compound	symmetry	system	functional	remark	result	lab value
VTa2NbC4	Pmmm	-	DFT (PBEsol)	-	lattice constant a 3.097 Å; lattice constant b 4.385 Å; lattice constant c 6.179 Å; density 10.96 g/cm³; mean distance to the nearest neighbour 2.164 Å	-
indium selenide In2Se	#164	-1.5% biaxial strain in the (11-20) plane	TM	-	density of states within about 0.2 eV of the Fermi level 0.329 states/eV per atom; mean Fermi velocity 9.510 10⁵ m/s	-
Ti6ZnGa	Pm-3	-	HSEsol	-	volume 15.6 Å³/atom	-
GdVO4	I41/a	-	HSEsol	-	largest spin moment on one atom 6.949 μB	-
Ge2Sn2SSe3	#25	-	r2SCAN meta-GGA	-	lowest optical phonon at the zone centre (negative if imaginary) -83.88 cm⁻¹	-
CrB-type TaB	-	+1.5% uniaxial strain along [001]	optB88-vdW	-	density of states within about 0.2 eV of the Fermi level 0.212 states/eV per atom; mean Fermi velocity 6.300 10⁵ m/s; energy relative to the unstrained cell 3.428 meV/atom; uniaxial stress, positive in tension 6.600 GPa	-
intermetallic LaRh2Zn3	#191	-	HSEsol	-	volume 17.1 Å³/atom	-
cesium potassium gold antimonide CsKAuSb	#40	-	r2SCAN meta-GGA	-	mean electronic relative permittivity 6.580; long-wavelength refractive index (mean over directions) 2.565	-
rubidium lithium yttrium fluoride Rb2LiYF6	#225	-	DFT (PBEsol)	-	static dielectric constant 10.0	-
intermetallic FeCo3Cu2	#10	-	PET-OMat-S (machine-learned potential)	-	volume 11.3 Å³/atom	-
bismuthinite (Bi2S3)	Pnma	-	r2SCAN+D3(BJ)	-	formation energy -0.52 eV/atom	formation enthalpy -143.1 kJ/mol (orthorhombic, 298 K)
La2SeF2Cl2	#166	-	rVV10	-	calculated band gap 2.48 eV	-
barium indium rhodium oxide Ba2InRh3O8	#160	-	mBEEF	-	formation energy -1.72 eV/atom	-
InAlPSb	#8	-	DFT (PBEsol)	-	elastic Debye temperature 285.8 K	-
SrNbSbO6	#8	on the lattice of BaNbSbO6	DFT (PBEsol)	-	lowest optical phonon at the zone centre (negative if imaginary) 95.03 cm⁻¹; mean electronic relative permittivity 3.887; long-wavelength refractive index (mean over directions) 1.971	-
indium vanadium oxide InVO2	#166	-	DFT (PBEsol)	-	net magnetic moment 0.42 μB/atom	-
CaGe2Br6	#166	-	SOGGA	-	hole mass (harmonic mean over directions) 2.046 m_e	-
lithium barium silver arsenide LiBa2AgAs2	#187	-	HSE06 hybrid DFT	-	calculated smallest direct gap 1.108 eV; hole mass (harmonic mean over directions) 0.154 m_e	-
intermetallic Ag5Pt	#65	on the lattice of Rh5Pt	r2SCAN meta-GGA	-	lowest optical phonon at the zone centre (negative if imaginary) 136.9 cm⁻¹	-
beta-SiC	-	-	CAM-B3LYP	-	calculated band gap 5.48 eV	band gap 2.2 eV (3C, bulk)
Hf2Te2SeS7	#1	-	HSE06+D3(BJ)	-	highest zone-centre vibration of the computed cell 334.2 cm⁻¹; energy of mixing from HfTeSe4 and HfTeS4 in the C2/m structure -5.322 meV/atom	-
Cd5S2Se3	R3m	-1% biaxial strain in the (0001) plane	DFT (PBEsol)	without LO-TO splitting	highest zone-center phonon frequency 290 cm-1	-
Li2S	Pnma	-0.5% biaxial strain in the (100) plane	PET-OMat-S (machine-learned potential)	-	volume 14.3 Å³/atom	unstrained Li2S (Fm-3m): volume 15.62 Å³/atom (diffraction)
Cs2KRbCa4Sb4	I4mm	-0.5% uniaxial strain along [100]	r2SCAN meta-GGA	-	lattice constant c 17.27 Å; density 3.423 g/cm³; mean distance to the nearest neighbour 3.386 Å; shortest distance from Ca to its first shell of neighbours 3.161 Å; longest distance from Ca to its first shell of neighbours 3.179 Å; mean transverse strain 0.119 %	-